Simulation summary

## tetragonal Sc2HfAlN (#123)
HSE06 results
remark: doubtful: it includes the strain energy of another functional's geometry
formation energy from the elements: -1.0 eV/atom

## Ga4SbAs3 (P-43m)
PET-MAD-S 1.6 (machine-learned potential) results
average lattice thermal conductivity at 300 K: 25.80 W m⁻¹ K⁻¹
average lattice thermal conductivity of the isotopically pure crystal at 300 K: 26.30 W m⁻¹ K⁻¹

## Sc2AgC (R-3m)
WC results
density of states N(E) averaged over approximately E_F ± 0.2 eV: 0.907 states/eV per atom
⟨v_F⟩: 2.763 10⁵ m/s

## Hg8SeTe7 (P-42m)
HISS results
calculated energy band gap: 0.2 eV

## Rb2NaInBr4 (P2/m)
PBEsol results
static relative permittivity: 10

## stannite Cu2HgGeS4
HSE06 results
calculated energy band gap: 1.1 eV
experiment: Cu2HgGeS4 (high-temperature orthorhombic, Pmn21): band gap 1.6 eV

## Ti7MnGe4 (C2/m), +1.6% biaxial strain in the (001) plane, other dimensions held
r²SCAN results
density of states N(E) averaged over approximately E_F ± 0.4 eV: 0.719 states/eV per atom
total energy per atom referenced to zero strain: 9.168 meV/atom
average in-plane normal stress (+ tensile, − compressive): 5.632 GPa

## AgCuGa2Se4 (I-42m)
PBEsol results
lowest ω_opt(Γ) (< 0 if imaginary): 46.66 cm^-1

## rhombohedral KAsO3 (#148)
TM results
volume: 13 Å³ per atom
experiment: KAsO3 (P21/c): volume 17.18 Å³/atom (100 K, diffraction)

## tetragonal SnIn2GeN4 (#121)
r²SCAN results
density of states N(E) averaged over approximately E_F ± 0.2 eV: 0.098 states/eV per atom

## kesterite-type Cu2ZnGeS4, -3% biaxial strain parallel to (110)
PBE0-1/3 results
calculated energy band gap: 3.5 eV
experiment: unstrained Cu2ZnGeS4 (I-4): band gap 2.25 eV (single crystal, spectroscopic ellipsometry at room temperature)

## trigonal Ni2Cu (#164)
mBEEF results
net magnetic moment μ: 0.5 μB per atom

## VW2B2 (P4/mbm)
PBEsol results
electrical resistivity at 300 K: 20 μΩ·cm

## LaAuPd2 (R3m)
BLYP results
density of states N(E) averaged over approximately E_F ± 0.2 eV: 0.514 states/eV per atom
⟨v_F⟩: 4.569 10⁵ m/s

## tetragonal SrScAg5 (#119)
PET-OMat-S (machine-learned potential) results
formation energy from the elements: -0.2 eV/atom

## cubic Ti3GaB (#221)
HSE06 results
calculated energy band gap: 0.0 eV

## orthorhombic In3PAs2 (#36)
PET-OMat-S (machine-learned potential) results
lowest ω_opt(Γ) (< 0 if imaginary): 43.80 cm^-1
average lattice thermal conductivity at 300 K: 26.75 W m⁻¹ K⁻¹
average lattice thermal conductivity of the isotopically pure crystal at 300 K: 26.80 W m⁻¹ K⁻¹

## rhombohedral BaIn2PbO6 (#148)
HISS results
remark: doubtful
m_h* (harmonic average over directions): 1.779 m₀

## Pb2Sn2Se2STe (Cm), +1% biaxial strain in the (001) plane
PBEsol results
remark: doubtful: differences from other cells or methods may come from unequal k-meshes, smearings or other settings
lowest ω_opt(Γ) (< 0 if imaginary): -35.86 cm^-1

## BaAl2Si2 (P-3m1)
LDA results
density of states N(E) averaged over approximately E_F ± 0.2 eV: 0.207 states/eV per atom

## tetragonal Nb3Ag2 (#139)
MACE-MPA-0 (machine-learned potential) results
C44: 59.45 GPa
Hill-averaged Poisson ratio: 0.340
longitudinal wave speed c_L in a polycrystal: 4.554 km/s
polycrystalline transverse sound velocity: 2.241 km/s
Debye temperature from elastic constants: 284.9 K

## orthorhombic LaPt2Zn2 (#69)
HSE12 results
volume: 20 Å³ per atom

## monoclinic CuAgBr2Cl2 (#5)
LDA results
remark: not the ground state; doubtful
volume: 22 Å³ per atom

## rhombohedral KTlO (#166)
HSE06+D3 results
volume: 23 Å³ per atom
experiment: KTlO (C2/m): volume 23.41 Å³/atom (diffraction)